DFT results

GGA-PBE gives Al2PAs in R3m (+2.4% biaxial strain in the (0001) plane) a volume of 23.1 Å³ per atom. GGA-PBEsol predicts that ZrSnBa₂O₆ in P4/mmm has a volume of 14.4 Å³ per atom. GGA-PBE predicts that TiWO₄ in Cmmm (-0.5% uniaxial strain along [001]) has a volume of 11.0 Å³ per atom. MACE-MPA-0 (machine-learned potential) gives AlMnF₅ in Immm a volume of 12.8 Å³ per atom. Experimentally, AlMnF5 (Cmcm) has a volume of 12.03 Å³/atom (diffraction). AM05 gives CaAl2ZrO6 in P4/mmm a volume of 9.8 Å³ per atom. GGA-PBEsol gives Ru3Pt in Imm2 (+0.75% biaxial strain in the (001) plane) a volume of 13.9 Å³ per atom. rev-vdW-DF2 predicts that SnGeO₂ in Pmn2₁ has a volume of 18.1 Å³ per atom. SevenNet-l3i5 (machine-learned potential) gives CdMgTe₂ in P4̄m2 (-1.2% uniaxial strain along [001]) a volume of 35.3 Å³ per atom.